Crystal  Symmetry  System  Method  Remark  Highest optical phonon frequency at Γ [cm⁻¹]  experiment
TiNbNi2Cu2  P-3m1  -  PET-OMat-S (machine-learned potential)  without LO-TO splitting  309  -
MnFe3Co3Pt  P4mm  -  DFT (LDA)  not the ground state; doubtful; without LO-TO splitting  282  -
Sr2RhPt3Si4  P-4m2  -  DFT-PBEsol  without LO-TO splitting  333  -
PuAsTe  P4/nmm  -  SevenNet-l3i5 (machine-learned potential)  doubtful: it relaxed to a cell whose proportions differ from the given one's by over 8%; without LO-TO splitting  173  -
Co2NiSn  P4/mmm  at the lattice parameters of Pd2NiSn  DFT (LDA)  without LO-TO splitting  184  -
Rh3CuZn4  Cmcm  -  PET-OMat-S (machine-learned potential)  without LO-TO splitting  253  -
Ni2AgIn2  P3m1  -  MACE-MPA-0 (machine-learned potential)  without LO-TO splitting  198  -
K2InBiI6  R3  -  DFT (LDA)  without LO-TO splitting  111  -
CaLaGaSi  Amm2  -  DFT-HSE06  without LO-TO splitting  286  -
Nb2Co2GaBi  I-42d  -  MACE-MPA-0 (machine-learned potential)  without LO-TO splitting  253  -
Y4As3P  Pm-3m  -  DFT-PBEsol  without LO-TO splitting  238  -
HfRh  P4/mmm  -  DFT-PBEsol  without LO-TO splitting  150  -
4H-germanium  -  sheared by +4.5% between the [0001] and [11-20] axes  GFN1-xTB (tight binding)  without LO-TO splitting  231  unstrained Ge (diamond, Fd-3m): highest zone-centre phonon = 300.7 cm⁻¹ (single crystal, 298 K, Raman scattering)
BaSbO3  C2/m  -  SevenNet-l3i5 (machine-learned potential)  without LO-TO splitting  548  BaSbO3 (breathing-distorted cubic perovskite, Fm-3m): highest zone-centre phonon = 672 cm⁻¹ (powder, Raman scattering)
Hf5C4O  R-3m  -  SevenNet-l3i5 (machine-learned potential)  without LO-TO splitting  696  -
Al2NbB4  Immm  -  PET-MAD-S 1.6 (machine-learned potential)  without LO-TO splitting  792  -
Hf4WCN4  I4mm  -  MACE-MPA-0 (machine-learned potential)  without LO-TO splitting  531  -
Cd3Zn2Se3Te2  Cm  -  PET-OMat-S (machine-learned potential)  without LO-TO splitting  197  -
Ca2Fe2Ge2N  C2/m  -  MACE-MPA-0 (machine-learned potential)  without LO-TO splitting  725  -
Rb4HClBr2  P2/m  -  DFT-PBEsol  without LO-TO splitting  450  -
CaPdGa2Ge  I4mm  -  DFT-PBEsol  without LO-TO splitting  232  -
ZnBi2PbO6  R3  -  MACE-MPA-0 (machine-learned potential)  without LO-TO splitting  558  -
Ta2NbMo5  I4/mmm  -  PET-MAD-S 1.6 (machine-learned potential)  without LO-TO splitting  234  -
ScYAsSb  R3m  -  MACE-MPA-0 (machine-learned potential)  without LO-TO splitting  226  -
1T-manganese ditelluride  -  -  r²SCAN+rVV10  without LO-TO splitting  229  MnTe2 (Pa-3): highest zone-centre phonon = 183 cm⁻¹ (single crystal, polarised Raman scattering)
Fe5GaPb2  I4/mmm  -  DFT-PBEsol  without LO-TO splitting  239  -
BaHfBi2O8  C2/m  -  MACE-MPA-0 (machine-learned potential)  without LO-TO splitting  638  -
AlB2  P6/mmm  -  DFT-r2SCAN  without LO-TO splitting  998  highest zone-centre phonon = 980 cm⁻¹ (hexagonal AlB2-type, Raman scattering)
ScTi2NiO6  R3  -  SevenNet-0 (machine-learned potential)  without LO-TO splitting  472  -
BaZn2Si  Pmmn  -  DFT-PBEsol  without LO-TO splitting  261  -
CoGaAl  P4_2/mmc  -  SevenNet-l3i5 (machine-learned potential)  without LO-TO splitting  369  -
K2Li2TiSe4  C222  -  SevenNet-l3i5+D3(BJ) (machine-learned potential)  without LO-TO splitting  460  -